Calculated properties

Crystal & Symmetry & Case & experimental value & Theory & Remark & Theoretical VBM–CBM gap [eV] \\
\hline
rhombohedral Ga$_7$NAs$_6$ & R3m & - & - & HSE06 & - & 0.00 \\
rhombohedral Mg$_2$CoZn$_3$ & R$\bar{3}$m & under +3.6% shear between [11$\bar{2}$0] and [1$\bar{1}$00] & - & PBEsol & - & 0.00 \\
Zn4SSe2Te & Pmm2 & at 2 GPa & - & HSE06 & - & 1.86 \\
monoclinic C$_8$H$_{10}$N$_2$ & P2$_1$/c & at a pressure of 4 GPa & - & HSE06+D3(BJ) & - & 7.20 \\
trigonal Pb$_5$BeS$_3$Se$_3$ & P3m1 & - & - & PBE0 & - & 1.89 \\
GdNbO4 & C2/c & - & band gap 4.93 eV (monoclinic fergusonite, powder, UV-vis diffuse reflectance) & PBE0 & doubtful: the k-points may have missed a band edge, or a crossing of bands & 5.90 \\
cubic krypton (Kr) & Fm$\bar{3}$m & - & Kr (solid, Fm-3m): band gap 11.7 eV (from Wannier series limit, n=2 and 3 lines, optical exciton series) & r²SCAN & - & 8.05 \\
W3Au & Pm-3n & +1.6% uniaxial strain along [111] & - & PBEsol & - & 0.00 \\
orthorhombic carbon diselenide (CSe$_2$) & Pnma & - & - & mBEEF & - & 2.72 \\
rhombohedral LaCsSeTe & R3m & - & - & WC & - & 1.70 \\
stibnite diantimony trisulfide & - & +0.75% strain applied along the [001] axis & unstrained Sb2S3 (orthorhombic stibnite, Pnma): band gap 1.7 eV (single crystal, optical absorption) & LDA & - & 1.21 \\
Sr3Fe3Si2SbO14 & P321 & spins 120° order & - & r2SCANh & - & 3.68 \\
InGa5P2As4 & Pm & +1.2% biaxial strain in the (001) plane & - & r²SCAN & - & 0.86 \\
triclinic C$_4$H$_{16}$B$_5$NO$_{11}$ & P1 & under biaxial strain of +1.5% in the (001) plane, other dimensions fixed & - & HSE12 & - & 7.70 \\
rhombohedral PtPbH$_6$ & R$\bar{3}$m & - & - & r²SCAN & - & 3.27 \\
cubic Ti₆IrBi intermetallic & Pm3̄ & at a pressure of 3 GPa & - & HSE06 & - & 0.00 \\